compound	symmetry	case	experiment	theory	remark	result
Ga3Al(NO2)4(NO3)16	I-4, no. 82	non-spin-polarized	-	HSE06+D3	-	calculated band gap 3.8 eV
wurtz-stannite Ag2CdSiS4	-	Ti_Ag	-	r2SCAN, against HSE06's band edges	-	peak of the defect's emission 1.17 eV; defect's classical barrier to capture 1.18 eV
zirconium titanium carbide ZrTi3C2	P-3m1, no. 164	-	-	r2SCAN	-	elongation of the equilibrium shape 1; flatness of the equilibrium shape 1.38; share of the equilibrium shape on its main form of face 56.7 %; mean surface energy of the equilibrium shape 1.83 J/m²; formation energy of a 5 nm particle -0.448 eV per atom; sphericity of the equilibrium shape 0.87
barium calcium tin oxide Ba9Ca17SnO27	P3m1, no. 156	-	-	r2SCAN0	-	net magnetic moment 0.0 μB per atom
B2 TiOs	Pm-3m, no. 221	species: O2	-	r2SCAN	-	energy given off on taking up O2 8.41 eV per molecule; mass that the first step takes up as O2 11.8 %
lead magnesium zinc sulfide PbMg15Zn16S32	I-4m2, no. 119	-	-	r2SCAN	-	electronic permittivity by r2SCAN 4.67
Cu6Al5	Cmmm	(041) surface	-	r2SCAN	-	work function 4.3 eV
MoZn3 intermetallic	I4/mmm, no. 139	-	-	r2SCAN	-	volume 14 Å³ per atom
La2HfSe5	Pnma	-	-	r2SCAN	-	formation energy -2.1 eV per atom
Cu2GaAlO4	P-3m1	-	-	r2SCAN+rVV10	-	volume 10 Å³ per atom
hafnium nitride Hf4N	Pm-3m, no. 221	-	-	r2SCAN	-	density 13.32 g/cm³; energy above competing phases 82 meV/atom; cohesive energy 6.81 eV/atom; states at Fermi level 0.86 per eV per atom
tungsten manganese phosphide WMnP2	P63/mmc, no. 194	-	-	r2SCAN	-	shear modulus 120 GPa; Young's modulus 284 GPa
magnesium zinc tin arsenide MgZnSn2As4	I-4, no. 82	Rh_Sn	-	r2SCAN+rVV10, against HSE06's band edges	-	defect's donor level, below the conduction-band bottom 0.64 eV; defect's acceptor level, above the valence-band top 0.68 eV; defect's deepest level, from the nearer band edge 0.34 eV; peak of the defect's emission 0.48 eV; defect's classical barrier to capture 0.38 eV
Mn5Ga intermetallic	Cmmm, no. 65	(131) facet, slab: large	-	RPBE	relaxed again to a c axis 7% shorter than its try's	adsorption energy of C by RPBE 1.65 eV; adsorption energy of O by RPBE -1.14 eV; adsorption energy of C less that of O by RPBE 2.79 eV
magnesium tantalum nitride Mg2TaN3	Cmc21, no. 36	-	-	HSE06	-	net magnetic moment 0.0 μB per atom
Sc2SbP	R-3m, no. 166	-	-	r2SCAN	-	bulk modulus 85 GPa
orthorhombic perovskite TbScO3	-	-	volume = 12.39 Å³/atom (diffraction)	r2SCAN	-	volume 12 Å³ per atom
1T-ZrSe2	P-3m1	-	-	r2SCAN+D4	-	bulk modulus 30 GPa
ZrCr2Al20 intermetallic	Fd-3m, no. 227	-	-	r2SCAN	-	volume 16 Å³ per atom
C40 TaSi2	P6422	(10-11) surface	-	the study of adsorption in HSE06+D4 (starting from r2SCAN's structures)	-	adsorption energy of H by HSE06+D4 -0.272 eV
scandium nickel silicide Sc2Ni3Si4	Cmce, no. 64	-	-	r2SCAN	-	volume 13 Å³ per atom
ZnAl2GeN4	Pmn21, no. 31	-	-	r2SCAN	-	electronic permittivity by r2SCAN 4.77
HoRh2Sn intermetallic	I4/mmm, no. 139	(301) facet	-	r2SCAN	-	work function 3.4 eV
mullite-type PrMn2O5	-	-	-	r2SCAN+U	-	formation energy -2.6 eV per atom